When ordered Mg0.5Cd0.5Cl2 (space group P2/m) is calculated with PBE+D3(BJ), the volume is 23.6 Å³/atom.

We ran MACE-MPA-0 (machine-learned potential) on Pb4As2O (space group I4/mmm) and found that its volume is 26.5 Å³/atom.

When Sn5Fe5Hf4Er (space group R3m) is calculated with PBE, the volume is 20.5 Å³/atom.

When Al8YRb (space group C2/m) is calculated with LDA, the volume is 20.7 Å³/atom.

We ran PBE on lanarkite (Pb2SO5) (uniaxial strain ε = -1% along [010]) and found that its volume is 16.5 Å³/atom. Experiment gives unstrained Pb2SO5 (C2/m) a volume of 15.39 Å³/atom (diffraction).

When Al2Si2O7 (space group Fd-3m) (P = 6 GPa) is calculated with PBEsol, the volume is 8.2 Å³/atom.

We ran PBEsol on BiCuLuI (space group P3m1) and found that its volume is 29.1 Å³/atom.

When MoVTa2P4 (space group Pm) is calculated with PBE, the volume is 15.2 Å³/atom.